{"compound": "C15 CaAl2", "space_group": "Fd-3m, cubic", "system": "neutral Al vacancy (V_Al), 24-atom supercell", "method": "LAK", "mean density of states in a window of roughly ±0.4 eV centred on E_F [states/eV per atom]": 0.443}
{"compound": "(11-20) AlNb2 surface", "space_group": "P63/mmc, hexagonal", "system": "9.3 Å thick layer", "method": "DFT-PBEsol", "mean density of states in a window of roughly ±0.2 eV centred on E_F [states/eV per atom]": 1.012}
{"compound": "(11-20) GaAlNP surface", "space_group": "R3m, rhombohedral", "system": "10.3 Å thick layer", "method": "DFT (LDA)", "remark": "doubtful: it includes the strain energy of another functional's geometry", "surface formation energy [J/m²]": 0.5}
{"compound": "ordered Si0.5Ge0.5", "space_group": "P1, triclinic", "method": "DFT-PBE", "unit-cell parameter a [Å]": 3.975, "b [Å]": 6.865, "c-axis length [Å]": 10.48}
{"compound": "Na5LiC6", "space_group": "Imm2", "system": "(010) surface, 12.1 Å film", "method": "WC", "electron affinity (EA) [eV]": 1.0}
{"compound": "(110) InSb-I surface", "system": "7.0 Å thick layer", "method": "DFT-PBE", "nearest-neighbor distance averaged over all atoms [Å]": 2.866, "film thickness t from the outermost nuclear positions [Å]": 5.234, "closest atom–atom distance [Å]": 2.853}
{"compound": "PtSSe", "space_group": "P21/m, monoclinic", "system": "atomically thin sheet, 3-layer slab", "method": "PBE+D3(BJ)", "cleavage energy [J/m²]": 0.6}
{"compound": "Ge3C", "space_group": "R3m", "system": "(11-20) surface, 3.7 Å film", "method": "DFT-PBEsol", "remark": "doubtful: it includes the strain energy of another functional's geometry", "surface formation energy [J/m²]": 0.6}
{"compound": "ZrO2", "space_group": "P42/nmc", "system": "neutral Zr interstitial, 24-atom cell", "method": "optB88-vdW", "calculated largest gap near E_F [eV]": 2.029, "calculated E_gap (HOMO-LUMO) [eV]": 1.272, "lab value": "undoped ZrO2 (tetragonal, P42/nmc): band gap = 5.8 eV"}
{"compound": "GeSi4C", "space_group": "Cm", "system": "(010) surface, 3.6 Å film", "method": "DFT-PBE", "nearest-neighbor distance averaged over all atoms [Å]": 1.989, "film thickness t from the outermost nuclear positions [Å]": 2.805, "closest atom–atom distance [Å]": 1.788}
{"compound": "B2 IrGa", "system": "Fe incorporated on the Ir sublattice (Fe_Ir), 1/16 substitution", "method": "DFT-r2SCAN", "unit-cell parameter a [Å]": 3.022, "⟨d⟩ from the doped site to its 8 NNs [Å]": 2.537, "change in average atomic volume [%]": -0.779}
{"compound": "Pb2SSe", "space_group": "P4/mmm", "system": "(110) surface, 12.0 Å film", "method": "DFT-PBE", "calculated smallest valence-to-conduction band gap at the same k-point [eV]": 0.979, "lab value": "bulk PbS0.5Se0.5 (alloy, Fm-3m): band gap = 0.33 eV (300 K)"}
{"compound": "HfZr2NbTi4Si8", "space_group": "Pmm2", "method": "LDA (VWN)", "mean density of states in a window of roughly ±0.4 eV centred on E_F [states/eV per atom]": 0.584}
{"compound": "AlGaN2", "space_group": "R-3m", "system": "neutral Ga vacancy, 28-atom cell", "method": "DFT-PBE", "remark": "doubtful: the moment doesn't fit the electron count, so bands are partly filled on this k-mesh", "total magnetization of the cell [μB]": 0.571, "maximum local spin moment [μB]": 0.034}
{"compound": "Re3MoO12", "space_group": "Im-3m", "system": "neutral O vacancy (next to 1 Mo and 1 Re), 32-atom cell", "method": "DFT-PBEsol", "remark": "doubtful", "mean density of states in a window of roughly ±0.4 eV centred on E_F [states/eV per atom]": 0.246}
{"compound": "Zr", "system": "(10-11) thin film, about 10 Å thick, with hafnium in place of the outermost zirconium", "method": "RPBE+SOC", "calculated bandgap [eV]": 0.0}
{"compound": "(0001) β-Sn3N4 surface", "system": "5.2 Å thick layer", "method": "DFT-r2SCAN", "surface formation energy [J/m²]": 1.9}
{"compound": "HfGeSi4N8", "space_group": "Pm, monoclinic", "method": "DFT (LDA)", "remark": "doubtful: the cell and its end members may not have kept one structure", "ΔE_mix vs. Pm GeSi2N4 and Pm HfSi2N4 [meV atom⁻¹]": 23.25}
{"compound": "ZnSnO3", "space_group": "C2/m, monoclinic", "method": "PBE+D3(BJ)", "remark": "doubtful", "hole effective mass (harmonic mean over directions) [mₑ]": 2.872}
{"compound": "TaVN2", "space_group": "Imm2", "method": "DFT-PBEsol", "remark": "without LO-TO splitting", "ω_max(Γ) [cm-1]": 675}
{"compound": "ordered Sn0.25Ge0.25Si0.5O2", "space_group": "Pm, monoclinic", "system": "Bi incorporated on the Sn sublattice (Bi_Sn), 1/4 substitution", "method": "PBE+D3(BJ)", "remark": "doubtful: the moment doesn't fit the electron count, so bands are partly filled on this k-mesh", "total magnetization of the cell [μB]": 0.889, "maximum local spin moment [μB]": 0.168}
{"compound": "LaYTa2O8", "space_group": "C2", "method": "LAK", "calculated bandgap [eV]": 4.7}
{"compound": "TaNb2Co8Ni", "space_group": "Pmm2, orthorhombic", "method": "DFT-PBE", "unit-cell parameter a [Å]": 3.628, "b [Å]": 3.655, "c-axis length [Å]": 10.96}
{"compound": "ordered NaTa0.5Nb0.5O3", "space_group": "R3, rhombohedral", "method": "HSE06@PBE", "calculated bandgap [eV]": 6.2}